First-principles data

Task: estimate the DFT (PBEsol) result for the Li-Ag compound LiAg in P4/mmm, no. 123.
Answer: density of states N(E) averaged over approximately E_F ± 0.4 eV 0.265 states/eV per atom and highest Γ-point phonon frequency of the simulation cell 365.0 cm-1

Task: estimate the GW (G0W0@PBE) result for NaCl-type calcium selenide (pressure: 2 GPa).
Answer: calculated band gap 3.47 eV
As measured, CaSe (Fm-3m) at ambient pressure has a band gap of 3.85 eV.

Task: estimate the DFT (PBEsol) result for Hf2CN in P4/mmm.
Answer: mean atomic volume 11.8 Å3/atom

Q: What does LAK give for hcp rhenium in P63/mmc, no. 194 (pressure: 2 GPa)?
A: The mean atomic volume is 14.9 Å3/atom.
Experiment gives Re (P63/mmc) at ambient pressure a volume of 14.71 Å³/atom (diffraction).

Q: What does DFT (PBEsol) give for L12 Pt3Sn in Pm-3m (at 8 GPa)?
A: The mean atomic volume is 15.6 Å3/atom.
In experiments on Pt3Sn (Pm-3m) at ambient pressure, the volume is 16.00 Å³/atom (diffraction).

Q: What does r²SCAN+rVV10 give for indium aluminum nitride (InAlN2) in R3m, no. 160 (-1.5% biaxial strain parallel to (0001))?
A: The electron band mass is 0.16 m_0.

Q: What does TPSS give for YB6 (yttrium hexaboride) in Pm-3m, no. 221?
A: The formation enthalpy is -0.43 eV per atom.

Task: estimate the DFT-LDA result for the Mg-Rh-Au compound Mg4RhAu3 in Im-3m, no. 229.
Answer: formation enthalpy -0.61 eV per atom

Task: estimate the DFT-LDA result for the Ag-Ga compound Ag2Ga3 in P-3m1, no. 164 (remark: doubtful: it includes the strain energy of another functional's geometry).
Answer: formation enthalpy 0.03 eV per atom

Task: estimate the RPBE result for antifluorite Na2Se in Fm-3m (+1% biaxial strain in the (111) plane, other dimensions held).
Answer: strain energy 1.016 meV atom⁻¹ and half-trace of the in-plane stress tensor (compression negative) 0.561 GPa

Q: What does DFT (PBEsol) give for the Ni-Ru-Al compound NiRu2Al in F-43m, no. 216 (remark: doubtful: the cell is unstable against strain in DFT)?
A: The elastic stiffness coefficient c11 is 141.1 GPa, the elastic stiffness coefficient c12 is 292.2 GPa and the elastic stiffness coefficient c44 is 101.3 GPa.

Q: What does PET-OMAD-S (machine-learned potential) give for beta-cristobalite silica in I-42d, no. 122 (remark: without LO-TO splitting)?
A: The highest optical phonon frequency at Γ is 1091 cm-1.
Measurements on SiO2 (P42/mnm) find a highest zone-centre phonon of 966.2 cm⁻¹ (Raman).

Task: estimate the DFT (PBEsol) result for B2 ruthenium monosilicide (+1.5% [110] uniaxial strain).
Answer: lowest zone-center optical phonon frequency (negative if imaginary) 202.4 cm-1

Q: What does DFT (PBEsol) give for vacancy-ordered double perovskite rubidium hexabromostannate in Fm-3m, no. 225 (remark: without LO-TO splitting)?
A: The highest optical phonon frequency at Γ is 211 cm-1.

Task: estimate the PBEsol+SOC result for hexagonal tantalum diboride.
Answer: density of states N(E) averaged over approximately E_F ± 0.2 eV 0.322 states/eV per atom and average v_F 8.714 10⁵ m/s

Q: What does DFT (PBE) give for rhombohedral Bi in R-3m (at 4 GPa) (remark: doubtful)?
A: The density of states N(E) averaged over approximately E_F ± 0.2 eV is 0.062 states/eV per atom.

Task: estimate the DFT (r2SCAN) result for OsC2 in Pmmn.
Answer: mean atomic volume 11.2 Å3/atom

Q: What does DFT (PBEsol) give for B2 ruthenium aluminide in Pm-3m, no. 221 (+1.5% shear deformation between [110] and [001])?
A: The density of states N(E) averaged over approximately E_F ± 0.2 eV is 0.778 states/eV per atom, the average v_F is 5.659 10⁵ m/s, the ħω_p (directional average) is 7.893 eV, the direction-averaged ρλ is 5.510 10⁻¹⁶ Ω m², the strain energy is 1.259 meV atom⁻¹ and the shear component of the stress tensor is 2.048 GPa.

Task: estimate the PET-OMat-S (machine-learned potential) result for RuO2 (ruthenium dioxide) in P42/mnm, no. 136.
Answer: mean atomic volume 10.6 Å3/atom
In experiments on it, the volume is 10.45 Å³/atom (diffraction).

Q: What does DFT (r2SCAN) give for hexagonal molybdenum phosphide (+1.5% biaxial strain parallel to (10-10))?
A: The calculated band gap is 0.00 eV.
In experiments on unstrained MoP (P-6m2), the band gap is 0 eV (a metal, no gap).

Task: estimate the DFT (PBEsol) result for rock-salt tin antimonide.
Answer: elastic stiffness coefficient c44 16.02 GPa, ħω_p (directional average) 8.943 eV, direction-averaged ρλ 8.912 10⁻¹⁶ Ω m², Hill-averaged Poisson ratio 0.292, v_L (polycrystal) 3.710 km s⁻¹ and shear sound speed (polycrystalline) 2.010 km s⁻¹

Task: estimate the PET-OMAD-S (machine-learned potential) result for α-germanium telluride in R3m, no. 160 (pressure: 1.5 GPa).
Answer: Hill-averaged shear modulus G_H 28.98 GPa, Young's modulus (Voigt–Reuss–Hill average) 71.93 GPa, elastic stiffness coefficient c11 95.94 GPa, elastic stiffness coefficient c12 22.87 GPa, elastic stiffness coefficient c13 34.33 GPa and elastic stiffness coefficient c33 53.10 GPa
In the lab, GeTe (R3m) at ambient pressure shows a shear modulus of 20 GPa (resonant ultrasound spectroscopy at room temperature) and a Young's modulus of 50.9 GPa (resonant ultrasound spectroscopy at room temperature).

Q: What does DFT (PBEsol) give for rock-salt hafnium carbide (-3% [001] uniaxial strain)?
A: The mean atomic volume is 12.0 Å3/atom.

Task: estimate the hybrid DFT (HSE06) result for magnesium zinc telluride (MgZnTe2) in P-4m2, no. 115.
Answer: calculated E_g (direct) 2.490 eV